trisilver phosphate (space group No. 15) (+2% biaxial strain in the (010) plane) was studied in LDA, where its hole effective mass m_h* harmonically averaged over directions equals 1.534 m_0. Within PBEsol, Al1 Bi2 Fe1 O6 (space group No. 146) (on the lattice of ScBi2FeO6) is found to have a magnetic moment per atom of 0.5 μB per atom. N3 Nb5 V1 (space group No. 8) was studied in PBE, where its lattice parameter a equals 5.236 Å, its cell parameter along the b axis equals 9.119 Å, its c-axis lattice parameter equals 4.928 Å, its mass density equals 7.871 g/cm3, its mean nearest-neighbour (NN) spacing equals 2.105 Å and its angle between the a and c axes of the conventional cell equals 91.42 degrees. Ge4 Ni1 Ru1 (space group No. 166) was studied in r2SCAN+rVV10, where its DOS near E_F (about ±0.2 eV) equals 0.427 states/eV per atom. Sc2In2AlN5 (space group C2/m) (-0.75% uniaxial strain along [010]) was studied in PBEsol, where its calculated bandgap equals 1.5 eV. Within rSCAN, a 2D sheet of plumbous oxide is found to have an electron affinity (EA) of 1.9 eV. ordered GaTe₀.₅Se₀.₅ (space group No. 160) (+2% biaxial strain in the (0001) plane, other dimensions held) was studied in SevenNet-0+D3(BJ) (machine-learned potential), where its strain energy equals 5.507 meV atom⁻¹ and its average in-plane normal stress (+ tensile, − compressive) equals 1.564 GPa. In5 N2 Sb3 (space group No. 119) (+1.6% biaxial strain in the (001) plane, other dimensions held) was studied in PBE, where its calculated bandgap equals 0.0 eV. Within RPBE, C15 SrRh₂ is found to have a DOS near E_F (about ±0.2 eV) of 1.210 states/eV per atom. Within GFN1-xTB (tight binding), Nb3 Re1 S4 Se4 (space group No. 156) (remark: without LO-TO splitting) is found to have a top zone-centre optical mode of 337 cm⁻¹. Be1 Cd4 Se2 Te3 (space group No. 8) was studied in PBEsol, where its atomic volume equals 29 Å³/atom. Within MACE-MPA-0+D3(BJ) (machine-learned potential), aluminium nitride (space group No. 216) is found to have a Vickers hardness (empirical model) of 17.87 GPa, a longitudinal wave velocity of the polycrystalline aggregate of 10.66 km s⁻¹, a v_t (polycrystal) of 6.043 km s⁻¹ and a θ_D from elastic constants of 913.5 K. When AlN (P63mc) is measured, the longitudinal speed of sound is 10570 m/s, the transverse speed of sound is 6.4 km/s (from the single-crystal elastic constants) and the Debye temperature is 1150 K (298 K). When AlN (hexagonal, P63mc) is measured, the Vickers hardness is 12.01 GPa. Within PBE, WTaGe2Si2 (space group P4mm) is found to have a mass density of 10.41 g/cm3, a mean nearest-neighbour (NN) spacing of 2.681 Å, a lattice parameter a of 3.313 Å, a c-axis lattice parameter of 8.231 Å and a ⟨d_NN⟩ (Ta site, 10-fold coordination) of 2.733 Å. Fe9 Pt1 Sn2 (space group No. 65) was studied in MACE-MPA-0 (machine-learned potential), where its Voigt–Reuss–Hill shear modulus equals 56.22 GPa and its isotropic Young's modulus in the Voigt–Reuss–Hill (VRH) scheme equals 149.6 GPa. Within PBEsol, Ca5 Cd1 O6 (space group No. 8) is found to have an atomic volume of 16 Å³/atom. TlCu7O4 (space group P2/m) was studied in r2SCAN, where its atomic volume equals 14 Å³/atom.